{"formula": "MoSe3TeZr", "sg": "P3m1, #156", "case": "under 1 GPa pressure", "xc": "LDA", "cell volume per atom [Å³/atom]": 21.5}
{"formula": "RuPt3", "sg": "Pmmm", "xc": "PBEsol", "cell volume per atom [Å³/atom]": 14.6}
{"formula": "Ba2F2Nb2OSe2", "sg": "I4/mmm, #139", "xc": "MACE-MPA-0 (machine-learned potential)", "cell volume per atom [Å³/atom]": 20.1}
{"formula": "HfSe", "sg": "P-6m2, #187", "xc": "LDA", "cell volume per atom [Å³/atom]": 18.4}
{"formula": "Ba2HoSbO6", "sg": "Fm-3m", "xc": "PBEsol", "remark": "not the ground state", "cell volume per atom [Å³/atom]": 14.8}
{"formula": "CaMgZnAl", "sg": "F-43m", "case": "at 3 GPa", "xc": "OFR2", "cell volume per atom [Å³/atom]": 19.4}
{"formula": "Cu3HgPd2", "sg": "P4/mmm, #123", "xc": "BEEF-vdW", "cell volume per atom [Å³/atom]": 15.2}
{"formula": "ordered Ti3Mo0.5W0.5Co2", "sg": "I4/mmm, #139", "xc": "EAM (force field)", "cell volume per atom [Å³/atom]": 15.1}
{"formula": "InGa5Te3Se3", "sg": "Cm", "xc": "PET-OMAD-S+D3(BJ) (machine-learned potential)", "cell volume per atom [Å³/atom]": 25.9}
{"formula": "Li2O (dilithium oxide)", "sg": "P42/mnm, #136", "case": "under uniaxial strain of -1.5% in the [100] direction", "xc": "PBEsol", "cell volume per atom [Å³/atom]": 9.4, "observed": "unstrained Li2O (Fm-3m): volume 8.19 Å³/atom (diffraction)"}
{"formula": "Cr3Ge", "sg": "Pm-3n, #223", "xc": "SG4", "cell volume per atom [Å³/atom]": 11.6}
{"formula": "B2 CoGa", "xc": "rSCAN", "cell volume per atom [Å³/atom]": 11.5, "observed": "volume 11.98 Å³/atom (diffraction)"}
{"formula": "AuCaSiZn2", "sg": "I4mm, #107", "case": "under uniaxial strain of -1.2% in the [100] direction", "xc": "HISS", "cell volume per atom [Å³/atom]": 18.8}
{"formula": "AgCl2Cu", "sg": "P-4m2, #115", "xc": "AM05", "cell volume per atom [Å³/atom]": 22.1}
{"formula": "KBe4As3", "sg": "P4/mmm", "xc": "GAM", "cell volume per atom [Å³/atom]": 17.7}
{"formula": "BeBrCl3Cu2", "sg": "Cm, #8", "xc": "BEEF-vdW", "cell volume per atom [Å³/atom]": 22.5}
{"formula": "In3PSe4Zn", "sg": "P1, #1", "xc": "BEEF-vdW", "cell volume per atom [Å³/atom]": 28.6}
{"formula": "BaS3Sr2", "sg": "Immm, #71", "xc": "PBEsol", "cell volume per atom [Å³/atom]": 29.8}
{"formula": "GdGe2MgPt", "sg": "I-4m2, #119", "xc": "LDA+U", "cell volume per atom [Å³/atom]": 18.1}
{"formula": "Hf2S2Se4Ti", "sg": "C2/m, #12", "xc": "r2SCAN+D3(BJ)", "cell volume per atom [Å³/atom]": 23.2}
{"formula": "Nb3Ta2V", "sg": "R-3m, #166", "xc": "PBEsol", "cell volume per atom [Å³/atom]": 17.2}
{"formula": "HfWSi", "sg": "Pnma", "xc": "PBEsol", "cell volume per atom [Å³/atom]": 16.2}
{"formula": "HfO3Sn", "sg": "R3m, #160", "xc": "PBEsol", "cell volume per atom [Å³/atom]": 14.2}
{"formula": "Au4BiPb4Sb3", "sg": "P-43m, #215", "xc": "r2SCAN", "cell volume per atom [Å³/atom]": 27.7}
{"formula": "Au3BCa", "sg": "P4mm, #99", "xc": "AM05", "cell volume per atom [Å³/atom]": 17.3}
{"formula": "TiS2 (titanium disulphide)", "sg": "Pbcn, #60", "xc": "GFN1-xTB (tight binding)", "cell volume per atom [Å³/atom]": 17.6, "observed": "TiS2 (C2/m): volume 39.12 Å³/atom (diffraction)"}
{"formula": "HfSiZr", "sg": "Ima2, #46", "xc": "r2SCAN+SOC", "cell volume per atom [Å³/atom]": 18.9}
{"formula": "BeS2Zn", "sg": "Pmn21, #31", "xc": "LDA", "cell volume per atom [Å³/atom]": 16.0}
{"formula": "PbTiO3 (lead(II) titanate)", "sg": "P21/m, #11", "case": "(100) biaxial strain, ε = +1.5%", "xc": "r2SCAN", "cell volume per atom [Å³/atom]": 15.5, "observed": "unstrained PbTiO3 (P4mm): volume 12.63 Å³/atom (diffraction)"}
{"formula": "ilmenite nickel titanium trioxide", "sg": "R-3, #148", "case": "under uniaxial strain of -1% in the [0001] direction", "xc": "r2SCAN+rVV10", "remark": "not the ground state", "cell volume per atom [Å³/atom]": 9.9, "observed": "unstrained NiTiO3 (R-3): volume 10.11 Å³/atom (diffraction)"}
{"formula": "CoCu2", "sg": "P-62m, #189", "xc": "PET-OMat-S (machine-learned potential)", "cell volume per atom [Å³/atom]": 11.6}
{"formula": "CdF6Si", "sg": "Fm-3m, #225", "xc": "SevenNet-0 (machine-learned potential)", "cell volume per atom [Å³/atom]": 15.5}